Calculated properties

compound & space group & case & functional & remark & result & expt. \\
\hline
orthorhombic distrontium cuprate & Immm & biaxial ε$_∥$ = +1%, (001) plane & PBEsol & - & lattice constant a 3.530 Å; lattice constant b 3.955 Å; unit cell dimension c 12.44 Å; theoretical density 5.484 g/cm³; avg. NN distance r$_{NN}$ 2.115 Å; distance from strontium to the closest atom in its first coordination shell 2.472 Å & Sr2CuO3 (Immm): a = 3.503, b = 3.916, c = 12.716 Å (diffraction, on the paper's own axes) \\
orthorhombic TaRuIrCo & Pmmm & +1.6% strain applied along the [100] axis & r2SCAN & - & lattice constant a 3.829 Å; lattice constant b 3.778 Å; unit cell dimension c 3.833 Å; theoretical density 15.97 g/cm³; avg. NN distance r$_{NN}$ 2.690 Å; distance from ruthenium to the closest atom in its first coordination shell 2.690 Å & - \\
SnGeSe2 & Cmc21 & +0.8% biaxial strain in the (100) plane & rev-vdW-DF2 & - & mean atomic volume 26.1 Å³/atom & - \\
hexagonal ReSeO$_6$ & P6/mmm & at 4.5 gigapascals & LDA & - & (V − V$_0$)/V$_0$ -3.340 % & - \\
orthorhombic CuCoNiO$_4$ & Pnma & - & PBE+U & - & mean atomic volume 10.6 Å³/atom & - \\
HfGeSi2O8 & I-4m2 & - & MACE-MPA-0 (machine-learned potential) & without LO-TO splitting & highest-frequency Γ mode without LO–TO splitting 1053 cm-1 & - \\
tetragonal lead titanate & P4mm & biaxial ε$_∥$ = -1%, (110) plane & PBEsol & doubtful & electron band mass 0.80 m_0 & - \\
LiMg & P4/mmm & on the lattice of LiBi & PBEsol & - & avg. NN distance r$_{NN}$ 3.154 Å; Mg-site bond length averaged over the 12 nearest neighbours 3.203 Å & - \\
Sr2ZrHfO6 & Pmm2 & - & SevenNet-l3i5 (machine-learned potential) & - & mean atomic volume 14.6 Å³/atom & - \\
rhombohedral InAlO$_3$ & R3c & - & HSE06@PBE & - & computed band-gap energy 3.81 eV & - \\
rhombohedral MgAg & R$\bar{3}$m & biaxial ε$_∥$ = -4.5%, (0001) plane & r²SCAN+D4 & - & mean atomic volume 17.1 Å³/atom & unstrained MgAg (Pm-3m): volume 16.85 Å³/atom (diffraction) \\
orthorhombic LaNi$_2$In$_4$ & Pnma & - & PBE & - & mean atomic volume 21.1 Å³/atom & - \\
V2WCN2 & Amm2 & +3% biaxial strain in the (001) plane & PBEsol & - & mean atomic volume 9.5 Å³/atom & - \\
rhombohedral ordered Sn$_{0.5}$Ge$_{0.5}$N & R3m & - & PET-OMat-S (machine-learned potential) & - & second-order elastic constant C$_{11}$ 206.5 GPa; second-order elastic constant C$_{12}$ 63.83 GPa; second-order elastic constant C$_{13}$ -1.20 GPa; second-order elastic constant C$_{33}$ -0.35 GPa; second-order elastic constant C$_{44}$ -0.13 GPa & - \\
tetragonal HfVO$_4$ & P4/mmm & at 12 gigapascals & PBEsol & - & mean atomic volume 9.3 Å³/atom & - \\
cubic CuWMoAl & F$\bar{4}$3m & - & SevenNet-l3i5 (machine-learned potential) & without LO-TO splitting & highest-frequency Γ mode without LO–TO splitting 257 cm-1 & - \\
rhombohedral calcium magnesium oxide & R$\bar{3}$m & - & revPBE+D3(BJ) & doubtful: it includes the strain energy of another functional's geometry & energy per atom referenced to the P4/mmm atomic arrangement -72.54 meV per atom & - \\
indium phosphide & - & -2.25% strain applied along the [110] axis & Vashishta (force field) & without LO-TO splitting & highest-frequency Γ mode without LO–TO splitting 328 cm-1 & InP (F-43m): highest zone-centre phonon 304 cm⁻¹ (at room temperature, by Raman scattering, on a single crystal) \\
monoclinic AlB$_4$P$_5$ & Cm & - & PBE+D3(BJ) & - & mean atomic volume 13.0 Å³/atom & - \\
orthorhombic NiCu$_2$ & Immm & - & r2SCAN & - & lattice constant a 2.500 Å; lattice constant b 3.537 Å; unit cell dimension c 7.508 Å; theoretical density 9.292 g/cm³; avg. NN distance r$_{NN}$ 2.488 Å & - \\
orthorhombic CrFePtPd & Pmm2 & - & rSCAN & - & D(E) averaged from about 0.4 eV below to about 0.4 eV above E$_F$ 0.793 states/eV per atom; highest spin magnetic moment among all atomic sites 3.384 μB & - \\
Hf3As2S3 & P-62m & - & PBE & - & D(E) averaged from about 0.2 eV below to about 0.2 eV above E$_F$ 0.154 states/eV per atom & - \\
monoclinic hafnium oxide & P2$_1$/c & biaxial ε$_∥$ = -2.25%, (001) plane & MACE-MPA-0 (machine-learned potential) & - & strain energy per atom 14.68 meV per atom; average of the two in-plane principal stresses (tension taken as positive) -8.995 GPa & - \\
tetragonal Ni$_2$PtPd & P4/mmm & - & SCAN & - & total magnetic moment per atom 0.66 μB/atom & - \\
cubic Ba$_2$AgSb & Fm$\bar{3}$m & ε$_{biax}$ = +3% in the (001) plane, all other strains zero & PBE0 & - & computed E$_g$^dir 1.482 eV & - \\
orthorhombic ordered Cd$_{0.5}$Zn$_{0.5}$S & Ima2 & biaxial ε$_∥$ = -4.5%, (100) plane & r²SCAN+rVV10 & - & electron band mass 0.17 m_0 & - \\
trigonal SnSi$_5$C$_6$ & P3m1 & biaxial ε$_∥$ = -0.75%, (10$\bar{1}$0) plane & GFN1-xTB (tight binding) & - & mean atomic volume 11.5 Å³/atom & - \\
monoclinic ordered Si$_{0.5}$Ge$_{2.5}$N$_4$ & Pm & biaxial ε$_∥$ = -1.2%, (001) plane & PBEsol & - & mean atomic volume 12.0 Å³/atom & - \\
MnRh2O4 & Fd-3m & +4.5% shear strain between [001] and [110] & PBE & - & avg. NN distance r$_{NN}$ 2.050 Å; distance from oxygen to the closest atom in its first coordination shell 2.037 Å; first-shell O bond distance (max.) 2.077 Å & - \\
orthorhombic TiW$_2$NbSi$_4$ & Pmm2 & - & PBEsol & - & D(E) averaged from about 0.2 eV below to about 0.2 eV above E$_F$ 0.471 states/eV per atom & - \\
trigonal Y$_2$Al$_3$BN$_6$ & P3m1 & - & PBE & - & reciprocal of the direction-averaged inverse hole effective mass 1.103 m_0 & - \\
matlockite (PbFCl) & - & - & PBE & - & mean atomic volume 20.8 Å³/atom & volume 20.32 Å³/atom (diffraction) \\